When As4Se3 (#166) (at 1.5 GPa) is calculated with vdW-DF3-opt1, the mean atomic volume is 22 Å³ per atom.

When SrCaS2 (P4/mmm) (+3% biaxial strain in the (001) plane) is calculated with WC, the calculated E_g is 2.3 eV.

In the lab, unstrained VPt (P4/mmm) shows a = 2.694, c = 3.88 Å (diffraction). We ran r²SCAN on L10 VPt (-1% biaxial strain in the (001) plane) and found that its unit-cell parameter a is 2.658 Å, its c lattice constant is 3.913 Å, its density is 14.78 g/cm3, its average nearest-neighbour interatomic distance is 2.658 Å, its distance from platinum to the closest atom in its first coordination shell is 2.658 Å and its d_max from Pt to its first coordination shell is 2.713 Å.

When Hf2SiP3 (#115) is calculated with DFT-LDA (remark: doubtful: it includes the strain energy of another functional's geometry), the formation energy from the elements is -1.0 eV/atom.

When BaRaSe2 (#47) (3 + 3 superlattice) is calculated with GAM, the relative permittivity ε_r (electronic contribution, averaged over directions) is 4.911 and the direction-averaged n(0) is 2.216.

When BaLi2HfSe3S (#8) is calculated with BEEF-vdW, the effective mass of electrons is 0.89 m0.

When ZnPd2Cu (#225) is calculated with r2SCAN+rVV10, the calculated E_g is 0.0 eV.

When HfSnO4 (#88) is calculated with r²SCAN (remark: doubtful: the cell and its end members may not have kept one structure), the enthalpy of mixing ΔH_mix from the P42/nmc end members HfO2 and SnO2 is -25.66 meV per atom.

When In5GaN6 (C222) is calculated with r²SCAN, the wavenumber of the lowest-lying optical phonon at the Brillouin zone centre (negative if imaginary) is 106.9 cm-1, the direction-averaged lattice contribution to the thermal conductivity at 300 K is 62.31 W/(m·K) and the average lattice thermal conductivity of the isotopically pure crystal at 300 K is 63.19 W/(m·K).

We ran HSE on YPtAs (P63mc) (remark: without LO-TO splitting) and found that its ω_max(Γ) is 217 cm-1.

When CrIr2 (C2/m) is calculated with MACE-MPA-0 (machine-learned potential), the mean atomic volume is 14 Å³ per atom.

When CoGeSi (#216) is calculated with MACE-MPA-0 (machine-learned potential), the formation energy from the elements is -0.3 eV/atom.